β-AlH3; DFT (PBE); calculated energy band gap: 3.11 eV; vs observed: AlH3 (R-3c): optical gap 3.72 eV (powder, UV-vis diffuse reflectance absorption edge)